First-principles data

| formula | space group | case | theory | remark | result | measured |
|---|---|---|---|---|---|---|
| NiCuAl2 | P4/mmm | - | PBEsol | - | lowest optical phonon at the zone centre (negative if imaginary) 151.9 cm⁻¹; resistivity from phonons at 300 K (in the basal plane) 5.735 μΩ cm; resistivity from phonons at 300 K (along c) 6.374 μΩ cm; electron-phonon coupling constant λ 0.238; electrons' mean free path at 300 K 22.42 nm | - |
| cubic Pd3 Ti1 | Pm-3m | at the lattice parameters of Pd3Sn | PBE | - | mean Fermi velocity 2.164 10⁵ m/s | - |
| B1 LiF | - | - | PET-OMAD-S (machine-learned potential) | - | bulk modulus 86 GPa | bulk modulus 66.5 GPa (ultrasonic) |
| AlSb | F-43m | +1.5% biaxial strain in the (001) plane | PBE+SOC | - | calculated band gap 0.88 eV | unstrained AlSb (zincblende, F-43m): band gap 1.62 eV |
| rock-salt CaTe | Fm-3m | (111) in-plane biaxial strain of -2% | vdW-DF | - | energy relative to the unstrained cell 5.675 meV/atom; mean in-plane stress, positive in tension -1.402 GPa | - |
| zinc-blende AlAs | - | - | PBEsol | - | shear modulus (Hill average) 39.71 GPa; Young's modulus (Hill average) 100.6 GPa; elastic constant C11 107.8 GPa; elastic constant C12 54.17 GPa; elastic constant C44 51.69 GPa | shear modulus 44 GPa, Young's modulus 116 GPa, C11 120.5 GPa (cubic, 298 K), C12 57.5 GPa (zincblende), C44 59.5 GPa (zinc blende, 300 K) |
| tetragonal Ag1 Ir2 W1 | P4/mmm | - | r2SCAN | - | calculated band gap 0.00 eV | - |
| rock-salt SrO | - | at a pressure of 9 GPa | PBEsol | - | volume 15.6 Å³ per atom | SrO (Fm-3m) at ambient pressure: volume 14.99 Å³/atom (diffraction) |
| tetragonal Al1 N2 Sc1 | P4/nmm | - | PBEsol | without LO-TO splitting | highest zone-center phonon 773 cm⁻¹ | - |
| rhombohedral C1 Ca1 N2 | R-3m | - | MACE-MPA-0 (machine-learned potential) | - | volume 15.1 Å³ per atom | volume 14.54 Å³/atom (diffraction) |
| cubic Pb1 Zn2 | Fm-3m | - | PBEsol | - | formation energy 0.33 eV per atom | - |
| tetragonal B2 C1 Ni2 Y1 | I4/mmm | - | PBEsol | - | elastic constant C33 283.6 GPa; elastic constant C44 63.71 GPa; Poisson's ratio (Hill average) 0.325; longitudinal speed of sound in a polycrystal 6.954 km/s; transverse speed of sound in a polycrystal 3.539 km/s; elastic Debye temperature 538.3 K | C33 256.1 GPa (77 K, ultrasonic phase method), C44 64.4 GPa (300 K, ultrasound), Debye temperature 501 K (single crystal, 77 K, from elastic constants, from ultrasonic single-crystal elastic constants) |